Calculated properties

| crystal | symmetry | system | functional | remark | result | measured |
|---|---|---|---|---|---|---|
| LuKS2 | R-3m | constrained to the KInS2 lattice | DD-r2SCANH | - | theoretical band gap 3.8 eV | LuKS2 (R-3m): optical gap 4.03 eV (at room temperature, by photoluminescence excitation, on Eu-doped single-crystalline platelets) |
| Rb2MgI2Cl2 | I4/mmm | - | PBEsol | doubtful: the cell and its end members may not have kept one structure | energy of mixing from Rb2MgI4 and Rb2MgCl4 in the I4/mmm structure 68.56 meV/atom | - |